| compound | symmetry | functional | result | experimental value |
|---|---|---|---|---|
| V5RhAl2 | P-4m2, tetragonal | PBEsol | atomic volume 13.3 Å³/atom | - |
| AlBNSb | Pmm2, orthorhombic | MS-B86bl | atomic volume 14.7 Å³/atom | - |
| beta-TaNO | P21/c | r2SCAN | lattice constant a 4.971 Å; length of lattice vector b 5.035 Å; c 5.186 Å; ρ_calc 10.95 g cm⁻³; average nearest-neighbor distance ⟨d_NN⟩ 2.022 Å; angle between the a and c axes of the conventional cell 99.63 degrees | a = 4.967, b = 5.035, c = 5.183 Å (baddeleyite (monoclinic), 300 K, powder XRD, on the paper's own axes) |
| Nb2V3Al | R-3m, rhombohedral | PBEsol | atomic volume 14.9 Å³/atom | - |